Computed values

r²SCAN+rVV10 gives the (110) surface of Mg2SSe (P4/mmm) (10.6 Å film) an electron affinity of 2.71 eV. HSE03 predicts that a two-dimensional structure of β-PbO (Pbcm, No. 57) (1 layer) has an electron affinity of 1.82 eV. HSE06 predicts that a sheet of Sb2Te3 has an electron affinity of 4.33 eV. Experiment gives HfO2 (phase not stated) an electron affinity of 2.7 eV. HSE06@PBE gives the (100) surface plane of tetragonal HfO2 (7.2 Å film) an electron affinity of 1.54 eV. Measurements on Bi2Te3 (R-3m) find an electron affinity of 5.2 eV. HSE06 gives a two-dimensional structure of rhombohedral Bi2Te3 (R-3m, No. 166) (1 layer) an electron affinity of 4.33 eV. PBEsol gives the (100) surface plane of ZrGeO4 (I-4m2, No. 119) (5.8 Å film) an electron affinity of 3.91 eV. r²SCAN gives a two-dimensional structure of TaInS2Se2 (Pm, No. 6) (2 layers) (remark: doubtful) an electron affinity of 5.62 eV. When the (110) surface of ZnSe (F-43m) is measured, the electron affinity is 4.12 eV ((110) face, photoemission ionisation energy minus band gap). HSE06 gives the (110) surface plane of zincblende ZnSe (10.1 Å film) an electron affinity of 3.58 eV. PBEsol predicts that a sheet of ZrCl2 has an electron affinity of 2.96 eV. PBE+D3(BJ) gives a two-dimensional structure of CdI2-type PtSe2 (2 layers) an electron affinity of 4.59 eV. HSE06@PBE predicts that the (010) surface of AlGaPAs (Pmc21) (6.8 Å film) has an electron affinity of 3.67 eV. LDA predicts that the (010) surface plane of GaInN2 (Pmc2_1, No. 26) (5.9 Å film) has an electron affinity of 4.67 eV. r²SCAN+rVV10 gives a (11-20) thin film of GaInPAs (about 8 Å thick (on the ordered crystal's own axes), with Sb for the outermost As) an electron affinity of 3.74 eV. PBEsol gives the (010) surface plane of GaAl2In3N6 (Cm, No. 8) (10.0 Å film) an electron affinity of 4.45 eV. PBE gives the (001) surface plane of carobbiite (KF) (13.5 Å film) an electron affinity of 0.80 eV. Experiment gives NbLiO3 (R3c) an electron affinity of 1.5 eV. LDA gives the (11-20) surface plane of rhombohedral NbLiO3 (R3c, No. 161) (5.1 Å film) an electron affinity of 3.06 eV. HSE06@PBE gives the (010) surface plane of ZrHfO4 (P2_1/m, No. 11) (3.6 Å film) an electron affinity of 1.71 eV. PBE gives the (11-20) surface of RbScO2 (P63/mmc) (6.6 Å film) an electron affinity of 1.00 eV. TPSS gives a sheet of GaSe an electron affinity of 3.91 eV. PBEsol gives the (100) surface plane of alpha-CsHF2 (12.2 Å film) an electron affinity of 1.15 eV. Experiment gives ZnO (P63mc) an electron affinity of 4.2 eV. PBEsol gives the (001) surface plane of B1 ZnO (10.7 Å film) an electron affinity of 4.37 eV. PBE predicts that the (110) surface plane of BC8 Sn (5.6 Å film, hydrogen-capped) has an electron affinity of 3.90 eV. PBEsol+D3 gives the (11-20) surface plane of Zn3SeTe2 (P3m1, No. 156) (8.5 Å film) an electron affinity of 3.49 eV. PBEsol predicts that the (11-20) surface plane of TaLaMg2O6 (R-3, No. 148) (8.4 Å film) has an electron affinity of 2.25 eV.